compound  symmetry  case  functional  remark  result  lab value
KBaVF6  P3m1, trigonal  neutral K interstitial, 27 atoms per supercell  HISS  doubtful  calculated largest E_g near the Fermi energy 3.418 eV  -
InVO4  Cmcm  Zn substituting for V, 1 in 6  HSE  -  calculated largest E_g near the Fermi energy 1.710 eV; calculated energy separation between the highest filled and lowest empty states 0.977 eV; total magnetic moment per cell 3 Bohr magnetons; maximum spin magnetic moment on a single atom 0.893 Bohr magnetons  -
Mg2ScSbO6  R3, rhombohedral  neutral vacant Sb site, 40 atoms per supercell  DFT-LDA  -  calculated largest E_g near the Fermi energy 2.883 eV; calculated energy separation between the highest filled and lowest empty states 0.000 eV  -
La5YO9  P31m  Sr substituting for La (7-fold site), 1 in 10  r²SCAN  -  calculated largest E_g near the Fermi energy 4.345 eV; calculated energy separation between the highest filled and lowest empty states 0.000 eV  -
chalcopyrite CuAlSe2  I-42d  -  DD-RSH-CAM  -  calculated largest E_g near the Fermi energy 2.916 eV; calculated energy separation between the highest filled and lowest empty states 2.916 eV  band gap 2.7 eV (chalcopyrite, 298 K)
paraguanajuatite (dibismuth triselenide)  -  S-for-Se substitution (6-fold site), 1 out of 21  DFT-LDA  -  calculated largest E_g near the Fermi energy 0.297 eV; calculated energy separation between the highest filled and lowest empty states 0.297 eV  undoped Bi2Se3 (quintuple-layer structure, R-3m): band gap 0.3 eV (ARPES)
K2HgSnSe4  I-42m, tetragonal  neutral vacant K site, 32 atoms per supercell  HSE  -  calculated largest E_g near the Fermi energy 2.399 eV; calculated energy separation between the highest filled and lowest empty states 0.000 eV  undoped K2HgSnSe4 (tetragonal): band gap 2.01 eV
Al2GeSe  I-42d  -  optB86b-vdW  -  calculated largest E_g near the Fermi energy 1.242 eV; calculated energy separation between the highest filled and lowest empty states 1.242 eV  -
YBiO3  C2/c, monoclinic  Zn-for-Bi substitution, 1 out of 8  DD-r2SCANH  -  calculated largest E_g near the Fermi energy 2.648 eV; calculated energy separation between the highest filled and lowest empty states 2.400 eV; total magnetic moment per cell 1 Bohr magnetons; maximum spin magnetic moment on a single atom 0.325 Bohr magnetons  YBiO3 (defective fluorite-type cubic, Fm-3m): smallest direct gap 3.6 eV (film, spectroscopic ellipsometry and optical transmission)
hexagonal perovskite Ba5Ta4O15  -  -  SCAN0  -  calculated largest E_g near the Fermi energy 5.748 eV; calculated energy separation between the highest filled and lowest empty states 5.748 eV  band gap 4.5 eV (powder, diffuse reflectance)
Na4CoO4  P-1  neutral O vacancy (site 3 of 4), 36-atom cell  r²SCAN  not the ground state  calculated largest E_g near the Fermi energy 1.101 eV; calculated energy separation between the highest filled and lowest empty states 0.000 eV  -
Ga6PAs5  R3, rhombohedral  -  HSE  -  calculated largest E_g near the Fermi energy 1.571 eV; calculated energy separation between the highest filled and lowest empty states 1.571 eV  -